First-principles data

Within GLLB-SC, SnC2O4 (C2/c) (-1.5% biaxial strain in the (001) plane) is found to have a calculated smallest direct gap of 3.847 eV. Within DFT-PBEsol, Fe2Co3Cu3 (P-4m2) (+2% uniaxial strain along [110]) is found to have a mean lateral strain ε_lat of -0.611 %. A two-dimensional structure of AmOBr was studied in rev-vdW-DF2+U+SOC, where its magnetization M equals 1.9 μB/atom. In the lab, GaSe (P-6m2) shows a volume of 24.14 Å³/atom (diffraction). Within DFT-PBEsol, hexagonal GaSe (P63/mmc) is found to have an atomic volume of 24 Å^3/atom. trigonal In4P2AsSb (P3m1) was studied in PET-OMat-S (machine-learned potential), where its C44 equals 14.96 GPa, its Poisson's ratio ν_H in the Hill approximation equals 0.319, its theoretical Vickers hardness (H_v, empirical model) equals 2.915 GPa, its longitudinal sound speed in the polycrystalline material equals 3.805 km s⁻¹, its v_t (polycrystal) equals 1.960 km s⁻¹ and its Debye temperature from elastic constants equals 211.1 K. rhombohedral TlHoSe2 (R-3m) was studied in DFT-r2SCAN, where its E_form equals -1.7 eV atom⁻¹. orthorhombic ordered Sn0.75Ge0.25O2 (Immm) (-0.8% isotropic strain within the (001) plane) was studied in DFT-HSE06, where its calculated E_gap equals 3.2 eV. Within r2SCAN+D3(BJ)+SOC, monoclinic C3F3BrN2S3 (P21/m) (at the lattice parameters of C3H3BrN2S3) is found to have an effective mass of electrons of 2.81 m0. Within BLYP, hexagonal La2Te2HF (P-6m2) is found to have an incompressibility of 57 GPa. Measurements on unstrained Bi4Se3 (R-3m) find a volume of 30.08 Å³/atom (diffraction). Within r2SCAN+D3(BJ)-ATM, laitakarite (Bi4Se3) (R-3m) (+1.2% uniaxial strain along [11-20]) is found to have an atomic volume of 31 Å^3/atom. orthorhombic GeHfO4 (Amm2) was studied in DFT (LDA) (remark: doubtful: it includes the strain energy of another functional's geometry), where its E_form equals -2.6 eV atom⁻¹. A sheet of WMoO6 was studied in DFT (LDA), where its harmonic mean of the directional hole effective masses equals 1.198 m0.